According to GGA-PBEsol, Cr2CN in No. 187 has a volume per atom of 7.9 Å³/atom. At the GGA-PBE level, YTiAl2O6 in I-42m shows a net spin moment of 0.10 μ_B/atom. At the PBE+D3(BJ) level, TaMoS4 in No. 187 (+2.4% biaxial strain in the (0001) plane) shows a volume per atom of 18.8 Å³/atom. At the RPBE level, InGa2AlS6 in Cm shows a computed direct gap E_g,dir of 1.403 eV. According to GGA-PBE, ordered Cs0.75Rb0.25F in No. 65 (+1.5% uniaxial strain along [100], other dimensions held) has a total energy per atom referenced to zero strain of 0.403 meV/atom and a uniaxial stress (tension positive) of 0.502 GPa. According to GGA-PBEsol, Pt2AgZn in No. 47 (-2% biaxial strain in the (100) plane) has a volume per atom of 14.6 Å³/atom. At the GGA-PBEsol level, Co3NiSi4 in R3 (-1% biaxial strain in the (0001) plane) shows a N(E) within ~0.2 eV of E_F of 0.391 states/eV per atom, a total energy per atom referenced to zero strain of 2.984 meV/atom and a ⟨σ_∥⟩ (tension positive) of -4.504 GPa. In experiments on TiO2 (P42/mnm), the volume is 10.39 Å³/atom (300 K, diffraction). At the revPBE level, TiO2 in No. 227 shows a volume per atom of 25.0 Å³/atom. At the PBE+D3(BJ) level, NbPtSSe3 in P3m1 shows a N(E) within ~0.2 eV of E_F of 0.490 states/eV per atom. Experiment gives unstrained InP (zinc blende (B3), F-43m) a highest zone-centre phonon of 306.9 cm⁻¹ (confocal micro-Raman). According to CHGNet 0.3.0 (machine-learned potential), ZB InP (+3% biaxial strain in the (001) plane, other dimensions held) (remark: without LO-TO splitting) has an ω_max(Γ) of 202 1/cm. In the lab, ZnS (F-43m) shows a highest zone-centre phonon of 278 cm⁻¹ (at 16 K, by Raman scattering). According to PET-MAD-S 1.6 (machine-learned potential), zincblende ZnS (remark: without LO-TO splitting) has an ω_max(Γ) of 277 1/cm. At the GGA-PBE level, CaAgGaSb2 in No. 156 (+1% biaxial strain in the (10-10) plane) shows a N(E) within ~0.2 eV of E_F of 0.275 states/eV per atom. According to SevenNet-l3i5 (machine-learned potential), Al4O4TeSe in No. 65 has a wavenumber of the lowest-lying optical phonon at the Brillouin zone centre (negative if imaginary) of -174.4 1/cm. At the optB88-vdW level, Ba2AgSb in No. 225 shows a wavenumber of the lowest-lying optical phonon at the Brillouin zone centre (negative if imaginary) of 63.96 1/cm. According to AM05, hexagonal La2O3 in No. 164 has a polycrystalline shear modulus in the Voigt-Reuss-Hill approximation of 49.64 GPa, a Young's modulus (Voigt–Reuss–Hill average) of 130.9 GPa, a C11 of 217.0 GPa, a C12 of 119.2 GPa and a C13 of 82.68 GPa. At the PBE+D3(BJ) level, LuCuH2F2 in No. 160 shows a heat of formation of -1.44 eV atom⁻¹.